First-principles data

SevenNet-l3i5 (machine-learned potential) gives Zn2Al (Immm) (remark: doubtful: it relaxed to a cell whose proportions differ from the given one's by over 8%) a volume per atom of 16 Å³/atom.
MACE-MPA-0 (machine-learned potential) gives Ni2PdLu3 (P4/mmm) ((100)-plane biaxial strain: +1%) a volume per atom of 19 Å³/atom.
LDA gives Al4InSb2As3 (I-4m2) a volume per atom of 26 Å³/atom.
r2SCAN predicts that MoCs2I3Br3 (P-3m1) ((0001)-plane biaxial strain: -1%) has a volume per atom of 39 Å³/atom.
PBEsol gives Au3Li4Sb (I4/mmm) a volume per atom of 16 Å³/atom.
r2SCAN gives WCs4O5 (I4) a volume per atom of 23 Å³/atom.
r2SCAN gives Al2Co3Ti2 (R3m) a volume per atom of 13 Å³/atom.
Tersoff (force field) predicts that GeSi7 (Cm) (+1.6% biaxial strain in the (010) plane) has a volume per atom of 21 Å³/atom.
LDA predicts that RuZr6Si2 (P-62m) has a volume per atom of 19 Å³/atom.
Experimentally, GeBi2Te4 (R-3m) has a volume of 29.61 Å³/atom (diffraction). r2SCAN+rVV10 gives GeBi2Te4 (R3m) (R3m configuration, 30% heteroatomic pairs) a volume per atom of 33 Å³/atom.
BEEF-vdW predicts that Al4Cu2Rh (Cmmm) has a volume per atom of 15 Å³/atom.
r2SCAN predicts that Mo4SiC2P (P-6m2) has a volume per atom of 13 Å³/atom.
HSE06+D3(BJ) predicts that Hf2SnTe6 (C2/m) has a volume per atom of 30 Å³/atom.
r2SCAN+D3(BJ)-ATM predicts that Tl2Ca6O (Fm-3m) has a volume per atom of 27 Å³/atom.
r2SCAN predicts that PdHfAs (P-62m) has a volume per atom of 17 Å³/atom.
SevenNet-0 (machine-learned potential) predicts that Zr3As4 (I-43d) (-2.4% [001] uniaxial strain) has a volume per atom of 20 Å³/atom.
PBEsol predicts that Au5Ag3Ti4 (Imm2) has a volume per atom of 17 Å³/atom.
r2SCAN predicts that Ni7PtSi8 (Cm) has a volume per atom of 12 Å³/atom.
rev-vdW-DF2 gives CS2 (Pnma) a volume per atom of 25 Å³/atom.
PBEsol gives Cd3BePb2Se6 (P3m1) a volume per atom of 29 Å³/atom.
Measurements on TiS (R-3m) at ambient pressure find a volume of 14.86 Å³/atom (diffraction). vdW-DF3-opt2 gives TiS (P-6m2) (under 8 GPa pressure) a volume per atom of 14 Å³/atom.
mBEEF predicts that HgCdS2 (R3m) ((10-10)-plane biaxial strain: -0.75%) has a volume per atom of 26 Å³/atom.
SevenNet-0 (machine-learned potential) gives Ge2TiSnO6 (Fm-3m) a volume per atom of 13 Å³/atom.
revTPSS predicts that Hf4BC3 (Pm-3m) has a volume per atom of 13 Å³/atom.
In experiments on GaAs (F-43m), the volume is 22.59 Å³/atom (diffraction). OFR2 predicts that B1 GaAs has a volume per atom of 19 Å³/atom.
HSE06 gives Ag4CuCl5 (R3m) a volume per atom of 26 Å³/atom.
PBEsol predicts that ZnBa2F6 (I4/mmm) has a volume per atom of 15 Å³/atom.
r2SCAN gives Ga2Cd2Y (I4/mmm) a volume per atom of 22 Å³/atom.
When C6H10Cl4N4Pt (P-1) is measured, the volume is 12.15 Å³/atom (293 K, diffraction). HSE06+D3 gives C6H10Cl4N4Pt (P-1) a volume per atom of 13 Å³/atom.
r2SCAN predicts that Zr2HfN (Cmc2_1) ((010)-plane biaxial strain: -1.5%) has a volume per atom of 18 Å³/atom.
PBEsol predicts that Bi2AlBa7O2 (I4/mmm) has a volume per atom of 34 Å³/atom.
PBEsol gives CoLiNa2H6 (Fm-3m) a volume per atom of 8 Å³/atom.